crystal  symmetry  experiment  functional  formation energy per atom [eV per atom]
O₄₈Pb₁₆PdTi₁₂Zr₃  I4mm  -  r2SCANh  -2.5
AlCu₂Tb  Fm-3m  -  PBEsol  -0.4
CdI2-type Cl₂Mg  -  Cl2Mg (R-3m): formation enthalpy = -641.7 kJ/mol (298 K, reviewed thermochemical data)  r2SCAN+rVV10  -2.2
KNbTe₂  Cm  -  r2SCAN+rVV10  -0.8